Calculated properties

When ordered Cd₀.₂Hg₀.₈S in I4̄m2 is calculated with GGA-PBE, the a is 4.238 angstrom, the c-axis lattice parameter is 29.86 angstrom, the calculated density is 6.656 g/cm^3 and the mean nearest-neighbor separation is 2.590 angstrom.
We ran LDA on ZrRuSi2 in P4/mmm and found that its theoretical E_gap is 0.00 eV.
When K₃NbO₉Ta₂ in P4/mmm ((110) in-plane biaxial strain of +1%) is calculated with MACE-MPA-0 (machine-learned potential), the E_strain is 2.759 meV per atom and the average in-plane normal stress (+ tensile, − compressive) is 3.303 GPa.
We ran LDA on In6N2As3Sb in P3m1 (-2% uniaxial strain along [11-20]) and found that its a is 4.037 angstrom, its c-axis lattice parameter is 20.44 angstrom, its calculated density is 6.218 g/cm^3, its mean nearest-neighbor separation is 2.386 angstrom, its minimum distance from In to its nearest neighbors is 2.120 angstrom and its d_max from In to its first coordination shell is 2.619 angstrom.
We ran GFN1-xTB (tight binding) on As₃AuB₃ in Pm and found that its density of states within about 0.2 eV of the Fermi energy is 0.204 states/eV per atom.
We ran GGA-PBE on h-O₃W in P6/mmm (at 20 GPa) and found that its change in cell volume is -9.332 %.
When AsCu₃S₂Se₂ in Cmm2 (constrained to the Cu₃TaSe₂S₂ lattice) is calculated with GGA-PBE (remark: doubtful), the density of states within about 0.2 eV of the Fermi energy is 0.351 states/eV per atom.
When Fe₂Ni₃Pt₃ in Pmm2 ((001) in-plane biaxial strain of +2.4%) is calculated with GGA-PBE, the mean atomic volume is 13.6 Å³ per atom.
Experiment gives unstrained LaRbS2 (R-3m) c = 22.93 Å (X-ray diffraction). When LaRbS₂ in R3̄m ((101̄0) in-plane biaxial strain of -2.4%) is calculated with r²SCAN, the c-axis lattice parameter is 22.42 angstrom, the calculated density is 4.006 g/cm^3, the mean nearest-neighbor separation is 3.003 angstrom, the minimum distance from La to its nearest neighbors is 2.896 angstrom, the d_max from La to its first coordination shell is 2.929 angstrom and the lattice strain perpendicular to the (101̄0) planes is 1.606 %.
When Li₃Sb in Fm3̄m is calculated with GGA-PBE, the VRH shear modulus G is 25.53 GPa, the Young's modulus E in the Hill approximation is 60.94 GPa, the elastic stiffness constant C11 is 46.10 GPa, the elastic stiffness constant C12 is 26.63 GPa and the elastic stiffness constant C44 is 47.57 GPa.
We ran r²SCAN on Cl₆K₃Sb in Fm3̄m and found that its mean atomic volume is 34.3 Å³ per atom.
We ran rVV10 on S₄TaZr in P6̄m2 and found that its mean atomic volume is 21.5 Å³ per atom.